DFT results

compound & space group & system & measured & theory & result \\
\hline
SnGeO4 & P2_1/c & +1.6% biaxial strain in the (001) plane, other dimensions held & - & rigid-ion Morse (force field) & strain energy per atom 9.666 meV/atom; ⟨σ_∥⟩ (tension positive) 9.294 GPa \\
TaNb3O8 & Cmmm & -0.5% uniaxial strain along [001] & - & r²SCAN & density of states within about 0.4 eV of the Fermi energy 0.331 states/eV per atom; strain energy per atom 0.188 meV/atom; σ_uniaxial (tensile > 0) -0.863 GPa \\
IrPtGe2 & Pmn2_1 & +1.6% biaxial strain in the (001) plane, other dimensions held & - & GGA-PBEsol & density of states within about 0.2 eV of the Fermi energy 0.161 states/eV per atom; strain energy per atom 10.56 meV/atom; ⟨σ_∥⟩ (tension positive) 6.664 GPa \\
Ga3AlO6 & R3 & +1% biaxial strain in the (0001) plane & Al0.5Ga1.5O3 (alloy, monoclinic beta, C2/m): band gap = 5.15 eV (film, XPS energy loss onset) & AM05 & theoretical bandgap 2.86 eV \\